Simulation summary

TiSiO4 (F-43m, cubic) was studied in r2SCAN + SOC, where its SOC-induced valence-band spin splitting equals 0.00 meV and its spin-orbit-induced spin splitting in the conduction band equals 0.00 meV.

Hf2NpCa3N6 (C2/m, monoclinic) was studied in r²SCAN, where its mean Bader basin volume V_Bader of Ca equals 11.9 Å^3, its mean Bader basin volume V_Bader of Np equals 16.4 Å^3, its mean Bader basin volume V_Bader of Hf equals 11.0 Å^3 and its mean Bader basin volume V_Bader of N equals 15.1 Å^3.

Within HSE, Ra2Cd(PO4)(P2O7) (Imm2) is found to have a calculated VBM–CBM gap of 1.78 eV.

Within GW (G₀W₀@r2SCAN), SnCoF6 (R-3, rhombohedral) is found to have a calculated minimum direct band gap of 5.52 eV, a calculated E_gap with SO coupling of 5.50 eV, a quasiparticle weight at the valence band maximum of 0.74 and a Z_CBM of 0.82.

AlGaZn2Ag (P21/m, monoclinic) was studied in r²SCAN, where its V_zz at the Ag nucleus equals -1.37 ×10²¹ V/m², its (V_xx − V_yy)/V_zz at the Ag site equals 0.68, its V_zz at the Ga nucleus equals 0.91 ×10²¹ V/m², its (V_xx − V_yy)/V_zz at the Ga site equals 0.18, its Ga quadrupolar coupling magnitude equals 3.75 MHz and its max. NQR freq. (Ga) equals 1.89 MHz.

Within r²SCAN, Cu4Rh3Zr2 (C2/m, monoclinic) is found to have a formation energy of -0.40 eV/atom.

UAg2Y2S6 (C2/m, monoclinic) was studied in r2SCAN shifted to the HSE06 gap, where its n_∞ equals 2.30, its ion-clamped dielectric constant equals 5.28, its real refractive index (589 nm) equals 2.40, its zero-frequency electronic birefringence Δn(0) equals 0.109, its 589 nm birefringence equals 0.135 and its threshold energy for direct absorption of 1 per micrometer equals 2.74 eV.

InAg2EuS4 (I-42m, tetragonal) was studied in r²SCAN, where its V_zz at the Ag nucleus equals 14.0 ×10²¹ V/m², its (V_xx − V_yy)/V_zz at the Ag site equals 0.00, its V_zz at the Eu nucleus equals -9.18 ×10²¹ V/m², its (V_xx − V_yy)/V_zz at the Eu site equals 0.00, its Eu quadrupolar coupling magnitude equals 200 MHz and its max. NQR freq. (Eu) equals 60.1 MHz.

Zn2Rh5SiB2 (P4/mbm, tetragonal) was studied in r²SCAN, where its unscreened free-carrier plasma energy ħω_p equals 2.98 eV, its unscreened plasma energy (minimum over polarisation directions) equals 2.56 eV, its lowest plasmon energy equals 21.46 eV, its solar absorptivity of the opaque material equals 47 %, its luminous transmittance of a 10 nm thick film equals 27 % and its spectral extent of optical hyperbolicity equals 0.00 eV.

C10H8Br2Fe (P21, monoclinic) was studied in r2SCAN+rVV10, where its convex hull distance ΔE_hull equals 287 meV/atom, its cohesive energy equals 4.87 eV/atom and its D_calc equals 2.42 g/cm3.

Within r²SCAN, Pb3Au (I-42m, tetragonal) is found to have a worst-axis resistivity scaling figure of merit ρ_0 × λ of 25.7 ×10⁻¹⁶ Ω m².

SnK4SiS6 (P1, triclinic) was studied in r2SCAN+rVV10, where its number of electrons in occupied 3p states per K atom equals 6.0, its occupied K 3p band center relative to the valence band maximum equals -12.64 eV, its number of electrons in occupied 5s states per Sn atom equals 1.1, its occupied Sn 5s band center relative to the valence band maximum equals -7.96 eV, its number of electrons in occupied 5p states per Sn atom equals 2.0 and its number of electrons in occupied 3p states per Si atom equals 2.2.

Within r²SCAN, Zn4Mg6La (P-6m2, hexagonal) is found to have a formation energy of -0.18 eV/atom.

Tl3B3S10 (P-1) was studied in r²SCAN, where its electron effective mass at 17° from [101] equals 0.53 m_e, its electron effective mass at 28° from [110] equals 0.73 m_e and its effective electron mass at 26° to the b* axis equals 2.1 m_e.

Within r2SCAN+rVV10, C8H12CoN2O4S (Pmc21, orthorhombic) is found to have a band gap pressure coefficient of -26.9 meV/GPa, a calculated V(dE_g/dV) of 0.91 eV, a calculated direct-gap volume deformation potential a_V of 0.91 eV, a d(log moment)/d(log volume) of 0.01 and an incompressibility K of 33.9 GPa.

Within r2SCAN+U, PuMnTlBr6 (P-31c, trigonal) is found to have a convex hull distance ΔE_hull of 29 meV/atom and a D_calc of 5.01 g/cm3.

In2ZnAg3 (C2/c, monoclinic) was studied in r²SCAN, where its shear modulus μ equals 24.1 GPa, its E equals 65.3 GPa, its Poisson's ratio σ equals 0.36, its D_calc equals 9.00 g/cm3, its incompressibility K equals 75.8 GPa and its universal elastic anisotropy (A_U) equals 0.75.

UO2(OH)2 (Pbca) was studied in r2SCAN+rVV10, where its formation energy equals -2.31 eV/atom. When it is measured, the formation enthalpy is -1537 kJ/mol (at 298 K, by oxide melt solution calorimetry).

Within r2SCAN + SOC, PtLa6O12 (R-3, rhombohedral) is found to have a magnetic anisotropy energy density of 2.12 MJ/m³, a magnetic anisotropy ΔE of 4.0 meV per magnetic atom and a spin magnetization μ₀M of 0.08 T.

Within r²SCAN, Pb5Ge3O11 (P3, trigonal) is found to have an incompressibility of 38 GPa. When it is measured, the bulk modulus is 39.51 GPa (trigonal, single crystal, 298 K, Hill average of single-crystal constants, adiabatic, ultrasonic pulse).

Within r²SCAN, the 237Np Mössbauer effect in Chevrel-type Mo6NpSe8 is found to have an isomer shift at Np nuclei (NpAl2 standard) of 30 mm/s.

Au5Ca3 (P-62m, hexagonal) was studied in r²SCAN, where its average Bader charge of Ca equals 1.44 e and its average Bader charge of Au equals -0.87 e.

Within r2SCAN+U, MoNaH2F8 (Cccm, orthorhombic) is found to have an average Bader charge of Na of 0.93 e, an average Bader charge of Mo of 3.02 e, an average Bader charge of H of 0.76 e and an average Bader charge of F of -0.68 e.

Within r2SCAN+rVV10, Bi2CdSrK2 (Pmc21, orthorhombic) is found to have a convex hull distance ΔE_hull of 0.0 meV/atom, a cohesive energy of 2.39 eV/atom, a D_calc of 5.52 g/cm3 and a ΔE_f with SOC of -0.675 eV/atom.